First-principles data

[HSEsol] Cd₃Hg₂S₃Se₂(100) slab (space group No. 5), 4.7 Å thick film: calculated energy band gap = 2.85 eV
[HSE06 hybrid DFT] Cu₂CdGeSe₂S₂ (space group No. 42): calculated energy band gap = 1.26 eV
[DFT-LDA] Y2ScIn3Se6 (space group C2/m), (010) surface, 12.0 Å film: calculated energy band gap = 0.82 eV
[r²SCAN+D4] ordered Mg₀.₂Cd₀.₈Se(010) slab (space group No. 8), 6.4 Å thick film: calculated energy band gap = 2.11 eV
[HSEsol] yttrium niobate (YNbO₄) (space group No. 13), (010) surface, 10.8 Å thick film: calculated energy band gap = 4.79 eV; vs lab value: bulk YNbO4 (C2/c): band gap = 4.1 eV (powder, absorption edge and luminescence excitation)
[DFT-LDA] silicon (Si), (311) surface, 13.1 Å slab, dangling bonds saturated with H: calculated energy band gap = 0.94 eV; vs lab value: bulk Si (Fd-3m): band gap = 1.1 eV (bulk)
[DFT (PBEsol)] Rh2In2Sn (space group P-3m1), (10-10) surface, 11.5 Å film: calculated energy band gap = 0.00 eV
[HSE06 hybrid DFT] Ti₄TaAl₅(110) slab (space group No. 10), 5.2 Å thick film: calculated energy band gap = 0.00 eV
[MS-B86bl] NiAl₅, thin film exposing the (110) face, around 8 angstroms thick, outermost aluminum swapped out for titanium: calculated energy band gap = 0.00 eV
[BEEF-vdW] CaCo2P2 (space group P4/nmm), (100) surface, 15.4 Å film: calculated energy band gap = 0.00 eV
[r2SCAN meta-GGA] lithium hexafluorostannate (Li₂SnF₆) (space group No. 136), (001) surface, 13.8 Å thick film: calculated energy band gap = 6.26 eV
[DFT (PBEsol)] Nb₂RuTe₄, thin film exposing the (110) face, roughly 11 angstroms thick, using the ordered phase's crystallographic axes: calculated energy band gap = 0.00 eV
[mTASK] ZrNbO₄F (space group No. 12): calculated energy band gap = 5.30 eV
[r2SCAN meta-GGA] AcAt3 (space group P63/m), (0001) surface, 4.9 Å film: calculated energy band gap = 3.68 eV
[r2SCAN meta-GGA] Si4C3Sn (space group R3m), (11-20) surface, 6.6 Å film: calculated energy band gap = 0.00 eV
[HSE06 hybrid DFT] NbRu3Co2Al4 (space group P4mm), (110) surface, 4.2 Å film: calculated energy band gap = 0.00 eV
[HSE06 hybrid DFT] Pt2Ga2Al (space group P-3m1): calculated energy band gap = 0.00 eV
[DFT (PBEsol)] V₂Mo₂C₃(001) slab (space group No. 12), 10.2 Å thick film: calculated energy band gap = 0.00 eV
[SCAN] Mg2C3 (space group Pnnm), (001) surface, 9.3 Å film: calculated energy band gap = 1.27 eV
[rMS-RPBEl] Hg2SiS4 (space group I-42m), (101) surface, 15.1 Å film: calculated energy band gap = 1.73 eV
[GAM] CoVS₃ (space group No. 11): calculated energy band gap = 0.00 eV
[GAM] Pt₄Cu₅(001) slab (space group No. 139), 5.7 Å thick film: calculated energy band gap = 0.00 eV
[AM05] BaSr₃O₃ (space group No. 160): calculated energy band gap = 0.41 eV
[HSE03] Zr₂ZnIn, thin film exposing the (100) face, ~11 Å thick ({110} of the parent tetragonal lattice), outermost In replaced by Ga: calculated energy band gap = 0.00 eV